Pt4NbS6Se4 [P3m1], +2.4% uniaxial strain along [11-20], other dimensions held; hybrid DFT (HSE06); calculated band gap 0.00 eV
CoZr2Ge2 [C2/m], at 5 GPa; DFT (r2SCAN); density of states within about 0.2 eV of the Fermi level 0.562 states/eV per atom
hexagonal diamond Si [P63/mmc], +2.25% shear strain between [11-20] and [0001]; hybrid DFT (HSE06) (remark: doubtful); mean electron effective mass 0.27 m_e; vs experimental value: unstrained Si (Fd-3m): electron mass 0.26 mₑ (a conductivity mass)
Zn2MgSeTe2 [P3m1]; DFT-PBEsol; hole mass (harmonic mean over directions) 0.243 m_e; shear modulus (Hill average) 19.24 GPa; Young's modulus (Hill average) 50.91 GPa; elastic constant C11 76.73 GPa; elastic constant C12 33.11 GPa